Computed values

When orthorhombic CoIrRuNb (Pmmm, no. 47) is calculated with DFT-r2SCAN, the volume is 14 Å3/atom.
When tetragonal Ni2PdRu (P4/mmm, no. 123) (lattice fixed to that of MnPdNi2) is calculated with HISS (remark: doubtful: the cells may be in different spin or electronic states, so their differences needn't come from the stated change), the min. optical phonon freq. at Γ (imag. as negative) is 128.8 cm-1.
When orthorhombic NbAlO4 (Cmmm, no. 65) (+1% (100) biaxial strain) is calculated with DFT-HSE06, the volume is 10 Å3/atom.
We ran DFT-r2SCAN on rhombohedral ordered Mg0.4Cd0.6S (R-3m, no. 166) and found that its cell length a is 3.786 angstrom, its unit-cell edge length c is 46.52 angstrom, its volumetric mass density is 4.710 g/cm³ and its average nearest-neighbor distance is 2.669 angstrom.
We ran DFT-HSE06 on InGa2AlP4 (I-4) (remark: doubtful: it includes the strain energy of another functional's geometry) and found that its energy relative to the composition-weighted average of In3AlP4 and Ga3AlP4 in their I-42m forms is 8.842 meV/atom.
We ran DFT-PBEsol on monoclinic Cu3AsO2Se2 (C2, no. 5) and found that its formation energy is -0.4 eV/atom.
We ran DFT-HSE06 on orthorhombic PtRhHf (Imm2, no. 44) (remark: doubtful: it relaxed to a cell whose proportions differ from the given one's by over 8%) and found that its theoretical bandgap energy is 0.0 eV.
We ran DFT-PBEsol on cubic GaPtHfLi (F-43m, no. 216) and found that its low-frequency dielectric constant is 23.
When orthorhombic ordered Sn0.5Ge0.5O2 (Pmmm, no. 47) (uniaxially strained by +1.5% along [100]) is calculated with DFT-r2SCAN, the volume is 11 Å3/atom.
We ran DFT-r2SCAN on hexagonal VTa2N3 (P63/mmc, no. 194) and found that its DOS within ~0.4 eV of EF is 0.369 states/eV per atom.
We ran SevenNet-0 (machine-learned potential) on tetragonal Pt2CoSc3 (P4/mmm, no. 123) and found that its formation energy is -1.0 eV/atom.
We ran GW (G0W0@HSE06) on TaRhSn (F-43m) and found that its theoretical bandgap energy is 1.4 eV.
When tetragonal Ru2YB2 (I4/mmm, no. 139) is calculated with DFT-PBEsol, the volume is 14 Å3/atom.
We ran DFT-PBEsol on monoclinic Ag3LiGe2O6 (P21, no. 4) and found that its bulk modulus K is 79 GPa.
We ran DFT-HSE06 on tetragonal Zn2MgO3 (I-4m2, no. 119) (P = 5 GPa) and found that its theoretical lowest direct band-gap energy E_dir is 3.267 eV. In experiments on Zn2MgO3 (alloy, P63mc), the band gap is 3.99 eV (film, optical transmission).
We ran optPBE-vdW on rhombohedral Pd (R-3m, no. 166) and found that its volume is 16 Å3/atom. In the lab, Pd (Fm-3m) shows a volume of 14.75 Å³/atom (diffraction).